Calculated properties

HSEsol run on monoclinic F3 La4 N3 (P2/m), -1.5% equibiaxial strain in (001) finished: calculated band gap = 1.8 eV
GGA-PBEsol run on trigonal Co1 O2 Zn1 (P3m1), P3m1 configuration, 17% heteroatomic pairs (remark: doubtful) finished: net magnetic moment = 0.7 μB per atom
PBE+U run on BaV3O6 (R3m) finished: volume = 11 Å³ per atom
r2SCAN0 run on wurtzite CdTe (P6_3mc), [1-100] axis strained by +1.5%, remaining dimensions unchanged finished: calculated smallest direct gap = 2.547 eV [measured: CdTe (P63mc): band gap = 1.47 eV (film, UV-Vis absorption)]